First-principles data

* Au4Si [No. 121], -3% uniaxial strain along [110]: r2SCAN meta-GGA volume per atom 17.9 Å³ per atom
* PbSnSe2 [No. 123], -0.8% biaxial strain in the (001) plane: DFT-LDA E(ε) − E(0) 1.925 meV atom⁻¹, avg. in-plane stress (+ = tension) -1.358 GPa
* Ba3GaO [No. 221]: revTPSS calculated VBM–CBM gap 0.00 eV
* ZrCoNiZn [No. 216], +1% uniaxial strain along [111]: r2SCAN meta-GGA lattice constant a 6.026 angstrom, ρ_calc 8.325 g/cc, mean nearest-neighbor separation 2.600 angstrom, minimum first-shell distance around Zn 2.599 angstrom, longest Zn bond length in the first coordination shell 2.642 angstrom, mean transverse strain ε_trans -0.294 %
* ScGa [No. 63]: r2SCAN meta-GGA ⟨vF⟩ 3.233 10⁵ m/s
* WZ aluminum arsenide, at 3 GPa: DFT (PBEsol) volume per atom 22.1 Å³ per atom; vs measured: AlAs (F-43m) at ambient pressure: volume = 22.67 Å³/atom (diffraction)
* In2Ga2AlSb5 [No. 119]: r2SCAN+rVV10 harmonic mean of the directional hole effective masses 0.080 m₀
* B2 ZnMn [No. 221]: r2SCAN meta-GGA average DOS within approximately ±0.2 eV of the Fermi level 0.495 states/eV per atom, ⟨vF⟩ 6.210 10⁵ m/s, spin polarisation near the Fermi level -42.42 %, maximum spin magnetic moment on a single atom 3.888 μ_B; vs measured: Mn0.50Zn0.50 (alloy, β1, CsCl type, Pm-3m): ordered moment = 3.4 μB (for Mn, canted, total Mn moment, neutron diffraction)
* Cd4Zn3S5Te2 [No. 160]: HSE06 hybrid DFT heat of formation -0.70 eV per atom
* PoGa2S4 [No. 87]: r2SCAN meta-GGA volume per atom 24.9 Å³ per atom
* BeZn5S4Se2 [No. 156]: optB86b-vdW harmonic mean of the directional hole effective masses 0.418 m₀
* SrAgSCl [No. 129], -2.4% uniaxial strain along [001]: DFT (PBEsol) (remark: without LO-TO splitting) top zone-centre optical mode 265 1/cm
* Rb2NaAgTiSe4 [No. 21], at 2 GPa: r2SCAN meta-GGA calculated VBM–CBM gap 1.58 eV
* SrAgSi [P63/mmc]: optPBE-vdW volume per atom 25.7 Å³ per atom
* CdZn5SSe5 [No. 6]: DD-r2SCANH calculated VBM–CBM gap 2.68 eV
* Cd2Mg3S3Se2 [R3m]: r2SCAN meta-GGA heat of formation -1.27 eV per atom
* RbCdCl3 [P63/mmc]: r2SCAN-L me* 0.44 m₀
* CaSnO3 [R-3]: DFT (PBEsol) (remark: without LO-TO splitting) top zone-centre optical mode 601 1/cm
* InAsO4 [I41/amd]: r2SCAN meta-GGA lowest Γ-point phonon frequency excluding acoustic modes (imaginary reported as negative) 74.87 1/cm, mean clamped-ion dielectric constant 3.691, long-wavelength index of refraction (isotropic average) 1.921, birefringence Δn (ne − no) 0.127
* LaAsO4 [I41/amd]: r2SCAN+D4 mean clamped-ion dielectric constant 3.376, long-wavelength index of refraction (isotropic average) 1.837, birefringence Δn (ne − no) 0.105
* osmium dioxide (OsO2) [No. 136], +5.4% shear strain between [110] and [001]: DFT (PBEsol) orientationally averaged unscreened plasma frequency 3.414 eV, orientationally averaged ρλ figure of merit 14.46 10⁻¹⁶ Ω m², E(ε) − E(0) 10.13 meV atom⁻¹, tangential stress 5.670 GPa
* Li2Nb2Se3O [No. 156]: DFT (PBEsol) volume per atom 15.5 Å³ per atom
* RuAl2 [I4/mmm]: DFT (PBEsol) volume per atom 13.7 Å³ per atom
* WPt2Cu [No. 123], -0.75% biaxial strain in the (100) plane: TM volume per atom 14.1 Å³ per atom